Simulation summary

monoclinic W$_{5}$Co$_{2}$Ni$_{5}$ in C2/m, no. 12
functional: PBEsol
ρ: 14.74 g/cm³
mean NN distance: 2.547 Å
lattice parameter a: 11.08 Å
unit-cell edge length b: 3.668 Å
lattice parameter c: 8.270 Å
lattice angle β of the conventional cell: 116.9 °

pyrochlore Bi2Sn2O7 in Fd-3m, -1% biaxial strain in the (110) plane
functional: PBEsol
strain energy E$_{s}$: 2.622 meV atom⁻¹
⟨σ$_{∥}$⟩ (tension positive): -2.871 GPa

Ti3VO8 in C222, -0.75% biaxial strain in the (100) plane
functional: r2SCAN
out-of-plane strain normal to (100): 0.393 %

monoclinic CsTlIn$_{2}$ICl$_{3}$ in Pm, no. 6
functional: HSE06
mean atomic volume: 41 Å^3/atom

Sc4TiAsTe2 in P2/m
functional: PET-OMat-S (machine-learned potential)
remark: not the ground state; without LO-TO splitting
maximum zone-center phonon frequency (no LO-TO splitting): 247 1/cm

tetragonal Sm$_{2}$CrMoO$_{8}$ in I-4m2, no. 119, [001] axis strained uniaxially by +3%
functional: MACE-MPA-0 (machine-learned potential)
strain energy E$_{s}$: 8.451 meV atom⁻¹
uniaxial tensile stress (negative in compression): 5.737 GPa

cubic FeTi$_{2}$S$_{4}$ in Fd-3m, no. 227, at a pressure of 4 GPa
functional: PET-OMat-S (machine-learned potential)
mean atomic volume: 17 Å^3/atom

tetragonal Au$_{9}$ZnGa$_{2}$ in P4/mmm, no. 123
functional: r2SCAN
reflectance (589 nm): 68.16 %
optical constant n at 589 nm: 1.395
optical extinction coefficient at a wavelength of 589 nm: 3.434
optical constant n at 193 nm: 1.522
optical extinction coefficient at a wavelength of 193 nm: 1.682

marcasite FeS$_{2}$ in Pnnm, no. 58, [010] axis strained uniaxially by -1.2%
functional: r2SCAN
lattice parameter a: 4.432 Å
unit-cell edge length b: 5.336 Å
lattice parameter c: 3.384 Å
ρ: 4.977 g/cm³
mean NN distance: 2.202 Å
shortest Fe–X distance (X in the first shell): 2.207 Å
measured: FeS2 (marcasite, Pnnm): a = 4.447, b = 5.429, c = 3.385 Å (single crystal, 160 K, Pnnm setting, single-crystal X-ray diffraction, on the paper's own axes); unstrained FeS2 (marcasite, Pnnm): density 4.89 g/cm³

tetragonal MgCdCo$_{2}$Ni$_{2}$In$_{2}$ in P-4m2, no. 115, at a pressure of 8 GPa
functional: HSE06
net magnetic moment μ: 0.4 μ_B/atom

tetragonal Ca$_{2}$AuCu$_{4}$As$_{3}$ in P-4m2, no. 115, +1.2% biaxial strain parallel to (001)
functional: r2SCAN
mean atomic volume: 18 Å^3/atom

Sr2RhZn in R3m
functional: SevenNet-l3i5 (machine-learned potential)
bulk modulus K: 17 GPa